monoclinic Hf5Sn2Te2Se10 (Pm, #6) was studied in HSE06 hybrid DFT, where its theoretical electronic band gap equals 1.01 eV.

ruarsite (RuAsS) (P2_1/c, #14) was studied in r2SCAN meta-GGA, where its magnetic moment equals 0.00 μB/atom.

orthorhombic calcium silicon nitride (Pna2_1, #33) was studied in evGW0, where its theoretical electronic band gap equals 5.72 eV. In experiments on CaSiN2 (orthorhombic, Pbca), the optical gap is 4.16 eV (approximate value, diffuse reflection spectrum).

Within r²SCAN+rVV10, Rb3Ru2F9 (R3m) is found to have a mass density of 4.74 g cm⁻³, an E_compound − E_competing phases of 82 meV/atom and a crystal binding energy relative to isolated atoms of 4.17 eV per atom.

tetragonal ferric vanadate (I-4, #82) was studied in r²SCAN+U, where its mass density equals 2.17 g cm⁻³ and its E_compound − E_competing phases equals 60 meV/atom. In the lab, FeVO4 (P-1) shows a density of 3.6 g/cm³.

Within r2SCAN meta-GGA, monoclinic La2RuSn2 (C2/m, #12) is found to have a mass density of 7.44 g cm⁻³, an E_compound − E_competing phases of 76 meV/atom, a crystal binding energy relative to isolated atoms of 4.80 eV per atom and a DOS at EF of 0.69 per eV per atom.

monoclinic neptunium tetrafluoride (C2/m, #12) was studied in r2SCAN meta-GGA, where its enthalpy of formation equals -3.92 eV per atom.

cubic Nb6Mn16Si7 (Fm-3m, #225) (double counting: fixed, kelvin: 600) was studied in PBEsol+DMFT at 600 K with a fixed double counting, paramagnetic, where its DMFT-calculated electronic gap of the paramagnet equals 0.0 eV, its DMFT mass enhancement equals 2.8, its γ_DMFT per f.u. equals 243.4 mJ/(mol K²), its maximum persistent local moment μ_loc (one Cartesian component, paramagnetic DMFT) equals 1.6 μB and its maximum DMFT instantaneous local moment √⟨m_z²⟩ equals 2.51 μB.

Within r²SCAN+U+rVV10, monoclinic RbCoCl4 (C2/c, #15) is found to have an enthalpy of formation of -1.21 eV per atom.

Within r2SCAN meta-GGA, CsAu2As (I41/amd) is found to have an enthalpy of formation of -0.42 eV per atom.

Within r2SCAN meta-GGA, orthorhombic CaTiMoO5 (Pmn2_1, #31) is found to have a magnetic moment of 0.00 μB/atom.

Within DFT (PBE), tetragonal strontium tantalum oxynitride (P4/mbm, #127) is found to have a mass density of 7.89 g cm⁻³, an E_compound − E_competing phases of 51 meV/atom and a crystal binding energy relative to isolated atoms of 6.60 eV per atom.

rhombohedral RuV2Cl6 (R-3, #148) was studied in r²SCAN+rVV10, where its magnetic moment equals 0.00 μB/atom.

trigonal Rb2Bi2TiS6 (P-31m, #162) was studied in r²SCAN+rVV10, where its theoretical smallest direct band-gap energy Eg,dir equals 1.15 eV.

Within r2SCAN meta-GGA, triclinic Li3Ni4MnO8 (P-1, #2) (remark: the magnetic order is undecided) is found to have a largest site-resolved magnetic moment of 2.54 μB, a spontaneous magnetization of 0.00 T and an energy gain of the FM state over the most stable alternative spin configuration of -82 meV per magnetic atom.

orthorhombic YIr3Si2 (Imma, #74) was studied in r2SCAN meta-GGA, where its mass density equals 12.51 g cm⁻³, its crystal binding energy relative to isolated atoms equals 6.85 eV per atom and its DOS at EF equals 0.23 per eV per atom.

Within r²SCAN+U, triclinic sodium hexafluoronickelate(III) (P-1, #2) is found to have a volume of 12.1 Å³ per atom. In the lab, Na3NiF6 (P21/c) shows a volume of 12.11 Å³/atom (diffraction).

RbZnP (P63/mmc) was studied in DFT (PBE), where its magnetic moment equals 0.00 μB/atom.

cubic CsPb6 (Fm-3, #202) was studied in r2SCAN meta-GGA, where its theoretical electronic band gap equals 1.18 eV.

orthorhombic Li4CrN3 (Cmce, #64) was studied in the RPA on formation and cohesion (on PBEsol's orbitals), where its RPA cohesive energy equals 3.68 eV per atom and its ACFDT-RPA formation energy equals -0.68 eV per atom.

Within r2SCAN meta-GGA, rhombohedral barium calcium carbonate (R-3, #148) is found to have a modulus of rigidity (G) of 22 GPa and a modulus of elasticity of 60 GPa.

triclinic Cs2PbO2 (P-1, #2) was studied in r²SCAN+rVV10, where its enthalpy of formation equals -1.43 eV per atom.

rhombohedral silver niobate (R3, #146) was studied in r2SCAN meta-GGA, where its theoretical smallest direct band-gap energy Eg,dir equals 2.11 eV. When AgNbO3 (Pbcm) is measured, the band gap is 2.8 eV (polycrystal, UV-vis absorption).

Cs2NaAl3F12 (R-3m) was studied in r²SCAN0, where its theoretical smallest direct band-gap energy Eg,dir equals 10.92 eV, its mass density equals 3.89 g cm⁻³ and its E_compound − E_competing phases equals -29 meV/atom.

Na3Bi3V2O10 (Amm2) was studied in r²SCAN+U (remark: the magnetic order is undecided), where its largest site-resolved magnetic moment equals 0.73 μB, its spontaneous magnetization equals 0.08 T and its energy gain of the FM state over the most stable alternative spin configuration equals 0.0 meV per magnetic atom.

Within r2SCAN meta-GGA, orthorhombic strontium monogermanide (Pnma, #62) (element: F) is found to have an average binding energy of interstitial F of 5.60 eV per atom, a relative volume change on filling with fluorine of 9.9 %, a fluorine uptake in atoms per formula unit of 1 and a decomposition energy after filling with fluorine (negative if stable) of 73 meV/atom.

NaMoO2 (R-3m) (no spin) was studied in r2SCAN meta-GGA, where its volume equals 10.3 Å³ per atom.

trigonal La2GeI2 (P-3m1, #164) was studied in r2SCAN meta-GGA, where its volume equals 39.3 Å³ per atom. When it is measured, the volume is 37.29 Å³/atom (diffraction).

Within r2SCAN meta-GGA, TlSnAs2 (P3m1) is found to have a modulus of rigidity (G) of 8 GPa and a modulus of elasticity of 22 GPa.

Within r²SCAN+U, FeS2O6F2 (P-1) (remark: the magnetic order is undecided) is found to have a magnetic moment of 0.00 μB/atom.

Within r²SCAN+rVV10, Cd2GeSe4 (I-42m) is found to have an enthalpy of formation of -0.54 eV per atom.

Mg5GeSb2 (R-3m) was studied in r2SCAN meta-GGA, where its mass density equals 3.72 g cm⁻³, its E_compound − E_competing phases equals 13 meV/atom and its crystal binding energy relative to isolated atoms equals 2.63 eV per atom.